Calculated properties

We ran DFT-LDA on N8 Si5 Zr1 in I-4, #82 (-1.5% biaxial strain in the (001) plane) and found that its volume per atom is 10.2 A^3/atom. When H2 Th1 V2 in P6/mmm, #191 is calculated with r²SCAN, the calculated E$_{g}$ is 0.00 eV. When HfZrSe4 in P21/m is calculated with optB88-vdW (remark: doubtful), the m$_{h}$* (harmonic average over directions) is 0.307 m₀. We ran DFT-LDA on C2 Ta1 V1 in P4/mmm, #123 and found that its formation energy from the elements is -0.53 eV atom⁻¹. We ran GGA-PBEsol on BaMgHfZrO6 in Pmmm and found that its calculated E$_{g}$ is 2.02 eV. When Nb2WMo3 in Cmm2 (-1% biaxial strain in the (001) plane) is calculated with SevenNet-l3i5 (machine-learned potential), the volume per atom is 16.5 A^3/atom. When a sheet of Sc2SeTe2 is calculated with PET-MAD-S 1.6 (machine-learned potential) (remark: without LO-TO splitting), the highest phonon wavenumber at q = 0 (without LO–TO splitting) is 263 cm⁻¹. We ran PBEsol+D3(BJ) on cubic AlP (-1.6% biaxial strain in the (001) plane) and found that its conduction-band effective mass is 0.31 m₀. When Hf3Ni2Si3 in Cmcm is calculated with AM05, the density of states within about 0.4 eV of the Fermi energy is 0.492 states/eV per atom. We ran GGA-PBE on zinc blende Si$_{0.5}$Ge$_{0.5}$ (remark: without LO-TO splitting) and found that its highest phonon wavenumber at q = 0 (without LO–TO splitting) is 399 cm⁻¹. When Si0.5Ge0.5 (diamond-type random alloy, Fd-3m) is measured, the highest zone-centre phonon is 490 cm⁻¹ (film, 300 K, Raman scattering). We ran GGA-PBE on t-HfO$_{2}$ (at 10 GPa) (remark: without LO-TO splitting) and found that its highest phonon wavenumber at q = 0 (without LO–TO splitting) is 686 cm⁻¹. Experiment gives HfO2 (P21/c) at ambient pressure a highest zone-centre phonon of 773 cm⁻¹ (Raman scattering). When w-BN (+0.5% uniaxial strain along [0001]) is calculated with non-SCC DFTB (tight binding), the total energy per atom referenced to zero strain is 0.335 meV/atom and the σ (uniaxial, tension positive) is 3.360 GPa.